## graphite (C) in P63/mmc, sheet, 3 layers
DFT-LDA results
workfunction: 4.67 eV
experiment: C (graphene, P63/mmc): work function 4.6 eV (monolayer)

## (11-20) trigonal ordered Mg0.5Zn0.5O surface in P3m1, 8.2 Å film
PBE+D3(BJ) results
valence band maximum below the vacuum level: 5.77 eV

## (1 1 0) tetragonal ScZrCu2 surface in P4/mmm, 4.5 Å film
DFT (PBEsol) results
mean distance to the closest neighbouring atom: 2.577 Å
separation of the film's two opposite outermost atomic planes: 2.547 Å
shortest interatomic distance d_min: 2.567 Å

## (0 1 0) orthorhombic ordered Ge0.5Sn0.5O2 surface in Cmmm, 6.6 Å film
DFT (PBE) results
valence band maximum below the vacuum level: 7.66 eV

## (11-20) rhombohedral ordered KCl0.5Br0.5 surface in R-3m, 4.4 Å film
DFT (PBE) results
surface energy per unit area: 0.21 J/m2

## CrMoN2 in P3m1
DFT (PBE) results
remark: doubtful
electronic density of states near the Fermi level (within about 0.4 eV): 0.590 states/eV per atom

## YSc2AlN4 in R3m, (11-20) surface, 4.7 Å film
DFT-LDA results
electron affinity (EA): 2.67 eV

## trigonal V3CN2 in P-3m1, neutral C vacancy (Vac_C), 24-atom cell, from the pure elements
DFT (PBEsol) results
remark: doubtful: it includes the strain energy of another functional's geometry
defect formation enthalpy ΔH_f: 0.07 eV

## monoclinic ordered Hf0.5Zr0.5O2 in P21, Cu-on-Zr substitution (CuZr), 1 in 4
HSEsol results
theoretical maximum gap around the Fermi energy: 3.818 eV
theoretical HOMO-LUMO gap: 1.039 eV
net spin magnetisation per cell: 1 μB
highest spin moment of any atom: 0.407 μB

## CaCu5-type LaNi5, Pt-on-Ni substitution (PtNi) (8-fold site), 1 in 30
DFT (PBEsol) results
electronic density of states near the Fermi level (within about 0.4 eV): 1.073 states/eV per atom
spin polarization P close to the Fermi level: -25.91 %
net spin magnetisation per cell: 7.357 μB
highest spin moment of any atom: 0.337 μB

## trigonal ordered Sn0.5Ge0.25Si0.25 in P3m1
r2SCAN meta-GGA results
electronic density of states near the Fermi level (within about 0.4 eV): 0.125 states/eV per atom

## ordered AlTe0.5Se0.5, atomically thin sheet
DFT (PBE) results
cell parameter a: 3.952 Å
vertical distance between the top and bottom atoms: 5.020 Å